Simulation summary

- ordered Hf$_{0.75}$Ti$_{0.25}$N (space group I4/mmm): PBEsol theoretical electronic band gap 0.00 eV
- GeBiTe$_3$ (space group R$\bar{3}$), using the SiBiTe$_3$ cell parameters: PBEsol+D3(BJ) theoretical electronic band gap 0.00 eV
- CaH$_4$Se$_2$Br$_2$ (space group C2/m): B3LYP theoretical electronic band gap 4.62 eV
- LuTaO4 (space group I41/a), on the lattice of LuVO4: HSE06 theoretical electronic band gap 6.13 eV
- ZnGeP$_2$ (space group P$\bar{4}$m2): M05 theoretical electronic band gap 1.64 eV; vs experiment: ZnGeP2 (chalcopyrite, I-42d): band gap = 2.2 eV (298 K)
- La5ScO9 (space group Cm): HSE06 theoretical electronic band gap 5.29 eV
- Mg$_3$VO$_4$ (space group P2/c), ε$_{biax}$ = -3.6% in the (100) plane: r2SCAN+SOC theoretical electronic band gap 2.48 eV
- HfGeO$_4$ (space group Cmmm), at a pressure of 20 GPa: WC theoretical electronic band gap 1.94 eV
- MgGa$_2$ (space group P6/mmm): WC theoretical electronic band gap 0.00 eV
- ZrMoC$_2$ (space group P6$_3$/mmc): HSE06 theoretical electronic band gap 0.00 eV
- SrZnO2 (space group R-3m), +2% biaxial strain in the (10-10) plane, other dimensions held: r²SCAN theoretical electronic band gap 2.71 eV; vs experiment: SrZnO2 (Pnma): band gap = 3.95 eV (nanostructure, optical absorption edge)
- Li$_4$CaSb$_2$ (space group R$\bar{3}$m): LDA theoretical electronic band gap 0.61 eV
- Mo$_2$CSi (space group Imm2): HSE06 theoretical electronic band gap 0.00 eV
- Nb4Mn (space group I4/m), +3% biaxial strain in the (001) plane, other dimensions held: PBEsol theoretical electronic band gap 0.00 eV
- hexagonal ZnS, [11$\bar{2}$0] axis strained uniaxially by -1.6%: DD-RSH-CAM theoretical electronic band gap 3.97 eV; vs experiment: unstrained ZnS (2H, P63mc): band gap = 3.91 eV (2 K, gap at Gamma)
- Cu$_2$TiP$_2$ (space group P$\bar{3}$m1), using the Cu$_2$HfP$_2$ cell parameters: PBEsol theoretical electronic band gap 0.00 eV
- Ga2Al4N5P (space group P3m1), +2.25% biaxial strain in the (11-20) plane, other dimensions held: HSEsol+SOC theoretical electronic band gap 0.00 eV
- Ca$_2$Cd$_3$Se$_4$Te (space group Cm), +2.25% strain along [100], no Poisson relaxation: HSE06 theoretical electronic band gap 1.35 eV
- ordered InP$_{0.8}$As$_{0.2}$ (space group I$\bar{4}$m2): r2SCAN+rVV10 theoretical electronic band gap 0.79 eV
- Ag$_2$ScSn (space group P4/mmm): HSE06 theoretical electronic band gap 0.00 eV
- ordered Nb$_2$Te$_{0.75}$S$_{0.25}$ (space group I4mm): HSE06+D3(BJ) theoretical electronic band gap 0.00 eV
- Nb$_4$AlC$_2$P (space group P$\bar{6}$m2): HSE06 theoretical electronic band gap 0.00 eV
- LaRu$_2$SiAs (space group I4mm), ε$_{biax}$ = +1% in the (001) plane: HISS theoretical electronic band gap 0.00 eV
- ordered Al$_2$Se$_{1.5}$S$_{1.5}$ (space group Cm), [001] axis strained uniaxially by +0.5%: revPBE0 theoretical electronic band gap 3.10 eV